r2SCAN predicts that monoclinic Ag3Al2GaO6 (space group #12) has a calculated band gap of 1.6 eV.
rVV10 predicts that Ga4Al4TeSe7 (space group P3m1) (-2% uniaxial strain along [11-20]) has a minimum optical phonon frequency ω_min at the Γ point (imaginary modes negative) of 12.72 cm-1.
HSE06 predicts that rhombohedral Li4CaAs2 (space group #166) has a calculated band gap of 1.6 eV.
LDA gives Cd2Zn2STe2Se (space group Pm) a calculated band gap of 0.0 eV.
mBJ predicts that tetragonal ZnSnAs2 (space group #122) (on the lattice of ZnSnP2) has a calculated band gap of 1.3 eV. Experiment gives unstrained ZnSnAs2 (I-42d) a band gap of 0.65 eV.
MACE-MPA-0 (machine-learned potential) predicts that ZrSi3C4 (space group R3m) (remark: doubtful: the cell is unstable against strain in DFT) has a C11 of 175.2 GPa, a C12 of 233.1 GPa, a C13 of 84.30 GPa, a C33 of 420.5 GPa and a C44 of -459.2 GPa.
r²SCAN+SOC gives WRu3Al2 (space group P4/mmm) (+1% biaxial strain in the (100) plane) a DOS near EF (about ±0.2 eV) of 0.495 states/eV per atom and a mean in-plane stress (negative in compression) of 3.818 GPa.
PET-OMat-S (machine-learned potential) predicts that trigonal ordered In0.25Al0.75Sb0.75As0.25 (space group #156) has a minimum optical phonon frequency ω_min at the Γ point (imaginary modes negative) of 34.16 cm-1.
r2SCAN gives tetragonal SrRh2B2N (space group #139) (at 2.5 GPa) a unit-cell parameter a of 3.834 angstrom, a c lattice constant of 10.11 angstrom, a theoretical density of 7.355 g/cm³, an average nearest-neighbor distance ⟨dNN⟩ of 1.903 angstrom, a shortest Rh nearest-neighbour distance of 2.209 angstrom and a longest Rh–X distance (X = first-shell neighbor) of 2.209 angstrom.
AM05 gives orthorhombic YNi4Ge (space group #65) a DOS near EF (about ±0.2 eV) of 0.664 states/eV per atom.
r²SCAN+D4 gives orthorhombic ordered Zn0.25Mg0.75Se0.25Te0.25S0.5 (space group #25) a low-frequency dielectric constant of 7.
r2SCAN gives orthorhombic PtNi5 (space group #65) a minimum optical phonon frequency ω_min at the Γ point (imaginary modes negative) of 139.4 cm-1.
r2SCAN predicts that monoclinic Zr2CoNi (space group #11) (+1% biaxial strain in the (001) plane, other dimensions held) has a minimum optical phonon frequency ω_min at the Γ point (imaginary modes negative) of 89.44 cm-1.
PBEsol predicts that trigonal ScLaPt2Al2 (space group #164) has a minimum optical phonon frequency ω_min at the Γ point (imaginary modes negative) of 70.11 cm-1.
HSE06 gives tetragonal ZnMnP (space group #129) (remark: doubtful: it relaxed to a cell whose proportions differ from the given one's by over 8%) a heat of formation of -0.2 eV atom⁻¹.
r2SCAN predicts that cubic TiAg (space group #221) has a net spin moment of 0.6 Bohr magnetons per atom.
SCAN+rVV10 gives TiVN (space group P4/mmm) a volume of 11 A^3/atom.
vdW-DF-cx gives TiPtSi (space group P-62m) (remark: doubtful: it includes the strain energy of another functional's geometry) a heat of formation of -1.0 eV atom⁻¹.
PET-OMat-S (machine-learned potential) gives inverse perovskite Sc3InN (-1.2% uniaxial strain along [110]) a minimum optical phonon frequency ω_min at the Γ point (imaginary modes negative) of 145.3 cm-1.
EAM (force field) gives orthorhombic Ti2CuAl5 (space group #65) a volume of 16 A^3/atom.
r2SCAN predicts that Mg2ZnO3 (space group I4/mmm) (+1.2% uniaxial strain along [110]) has a unit-cell parameter a of 3.002 angstrom, a c lattice constant of 12.62 angstrom, a theoretical density of 4.731 g/cm³, an average nearest-neighbor distance ⟨dNN⟩ of 2.095 angstrom, a shortest Zn nearest-neighbour distance of 2.107 angstrom and a longest Zn–X distance (X = first-shell neighbor) of 2.139 angstrom.
HSE12s gives orthorhombic Cu2GeS2Te (space group #44) (+2% uniaxial strain along [010]) a calculated direct band gap of 1.367 eV.
MS-PBEl predicts that monoclinic CaMgHfZrN4 (space group #10) has a harmonic mean of the directional hole effective masses of 0.417 m_e and a formation energy referenced to the P2/m phases of Mg2HfZrN4 and Ca2HfZrN4 of 45.36 meV per atom.
r2SCAN predicts that rhombohedral CaBi2ZrO6 (space group #146) (at 6 GPa) has a volume of 14 A^3/atom.